Within HSE06, antiferrodistortive SrTiO3 (+0.75% biaxial strain in the (110) plane) is found to have a calculated direct gap Eg,dir of 3.320 eV, a strain energy per atom of 1.329 meV atom⁻¹ and a mean biaxial stress (tension positive) of 2.849 GPa. In experiments on unstrained SrTiO3 (perovskite, I4/mcm), the band gap is 3.26 eV (single crystal, 3 K, optical absorption).
Rb2TeBr2Cl2I2 (space group C2/m, No. 12) (-3% uniaxial strain along [010]) was studied in GW (G0W0 from PBEsol), where its calculated direct gap Eg,dir equals 3.580 eV.
wurtzite CdS (space group P6_3mc, No. 186) was studied in HSE06, where its calculated direct gap Eg,dir equals 2.197 eV and its reciprocal of the direction-averaged inverse hole effective mass equals 0.406 m_0. In experiments on it, the band gap is 2.42 eV (hexagonal) and the hole mass is 0.8 m_e (wurtzite).
Within HSE06+D3(BJ), C8H20Cu2I2N4S4 (space group P-1, No. 2) is found to have a calculated direct gap Eg,dir of 3.205 eV.
Al2Br3I3 (space group P-6) (at 3 GPa) was studied in SCAN+rVV10, where its calculated direct gap Eg,dir equals 2.790 eV.
Within HSE06, GeHf4S7Se3 (space group P3m1) is found to have a calculated direct gap Eg,dir of 1.502 eV.
Within DD-RSH-CAM, CO2 (space group Pnma, No. 62) (at 3 GPa) is found to have a calculated direct gap Eg,dir of 12.27 eV.
CsIrS2 (space group R3m, No. 160) was studied in r2SCAN+rVV10, where its calculated direct gap Eg,dir equals 1.694 eV.
Within GW (G0W0 from HSE06), TiSn3S7Se (space group R3m, No. 160) (+2% uniaxial strain along [0001], other dimensions held) is found to have a calculated direct gap Eg,dir of 1.718 eV.
Within GW (G0W0 from r2SCAN), HfSnPtSe6 (space group P3m1, No. 156) is found to have a calculated direct gap Eg,dir of 1.739 eV.
BiAs7S12 (space group Pm) (+0.8% biaxial strain in the (010) plane) was studied in HSE06+D3(BJ), where its calculated direct gap Eg,dir equals 1.692 eV.
CaUO4 (space group R-3m) was studied in M06-SX, where its calculated direct gap Eg,dir equals 4.905 eV.
Within mBEEF, YTaIr2Sb2 (space group Pmn2_1, No. 31) is found to have a calculated direct gap Eg,dir of 1.193 eV.
pyrite-type GeN2 (space group Pa-3, No. 205) (+1% biaxial strain in the (001) plane) was studied in PBEsol, where its calculated direct gap Eg,dir equals 2.690 eV.
Within HSE06+D3, C3H7SbO2 (space group P-1, No. 2) is found to have a calculated direct gap Eg,dir of 4.955 eV.
Within r²SCAN, Ba2CoNbO6 (space group Fm-3m, No. 225) (remark: doubtful: two programs disagree under PBEsol) is found to have a calculated direct gap Eg,dir of 1.303 eV.
Ba2GaO3Br (space group P4/nmm, No. 129) (at 9 GPa) was studied in revPBE0, where its calculated direct gap Eg,dir equals 4.678 eV.
tetragonal PbTiO3 (+1.5% shear strain between [110] and [001]) was studied in r2SCAN+SOC, where its calculated direct gap Eg,dir equals 3.153 eV.
hcp Ar (space group P6_3/mmc, No. 194) (at 2 GPa) was studied in HISS, where its calculated direct gap Eg,dir equals 11.53 eV and its reciprocal of the direction-averaged inverse hole effective mass equals 2.133 m_0. When Ar (Fm-3m) at ambient pressure is measured, the optical gap is 12.06 eV (n=1 exciton in vacuum-ultraviolet absorption).
LaZnPO (space group R-3m, No. 166) was studied in LDA (VWN), where its calculated direct gap Eg,dir equals 0.985 eV. In the lab, LaZnPO (P4/nmm) shows a band gap of 1.5 eV (approximate).
Ga4SnSb2Te (space group Fmm2, No. 42) (+0.8% biaxial strain in the (001) plane) was studied in r2SCAN+D3(BJ) (remark: doubtful: the gap is so narrow that the bands may be crossed or inverted), where its calculated direct gap Eg,dir equals 0.030 eV.
AuPF6 (space group Fm-3m) (on the lattice of AuAsF6) was studied in PBEsol, where its calculated direct gap Eg,dir equals 1.347 eV.
Within HSE06, BaNiO2 (space group Cmcm, No. 63) (+0.8% biaxial strain in the (100) plane) is found to have a calculated direct gap Eg,dir of 2.950 eV, a reciprocal of the direction-averaged inverse hole effective mass of 1.688 m_0, a strain energy per atom of 0.944 meV atom⁻¹ and a mean biaxial stress (tension positive) of 1.448 GPa.
Ba2HfSTe2Se (space group Immm, No. 71) (-0.8% biaxial strain in the (010) plane) was studied in M11, where its calculated direct gap Eg,dir equals 5.366 eV.
Within r²SCAN, LaBiCu2O4 (space group P-3m1, No. 164) (on the lattice of LaYCu2O4) is found to have a calculated direct gap Eg,dir of 2.032 eV.
Within LDA, Na4Y2ScInSe8 (space group C2/m) is found to have a calculated direct gap Eg,dir of 0.311 eV.
COS (space group R3m, No. 160) (at 1 GPa) was studied in HSEsol, where its calculated direct gap Eg,dir equals 6.150 eV.
GeSn3O8 (space group P2/m, No. 10) was studied in LDA, where its calculated direct gap Eg,dir equals 0.835 eV.
Within v2-sregTM, Sr2Sc2O5 (space group P4/mmm) (-1.5% biaxial strain in the (100) plane) is found to have a calculated direct gap Eg,dir of 1.998 eV.
Within DD-RSH-CAM, alpha-CF4 is found to have a calculated direct gap Eg,dir of 18.03 eV.
Within HSE06, K6AsBi (space group P-6m2, No. 187) (-1% biaxial strain in the (10-10) plane) is found to have a calculated direct gap Eg,dir of 0.570 eV, a strain energy per atom of 0.740 meV atom⁻¹ and a mean biaxial stress (tension positive) of -0.257 GPa.
Within optB88-vdW, In3Ga3NP4As (space group P1, No. 1) (-0.75% biaxial strain in the (010) plane) is found to have a calculated direct gap Eg,dir of 0.254 eV.